formula	symmetry	case	theory	theoretical smallest direct gap [eV]	experimental value
cadmium tin oxide CdSnO₃	C2/m, monoclinic	-	SCAN	0.916	CdSnO3 (Pnma): band gap = 3.0 eV (powder)
Al₃B₅N₈	Pmm2, orthorhombic	at a pressure of 2 GPa	rev-vdW-DF2	2.842	-
barium calcium titanium oxide BaCaTi₂O₆	Imm2, orthorhombic	(100) biaxial strain, ε = -1%	GGA-PBEsol	2.080	-
ordered W₀.₅Mo₀.₅O₃	Pm, monoclinic	(001) biaxial strain, ε = -1%	LDA	2.036	-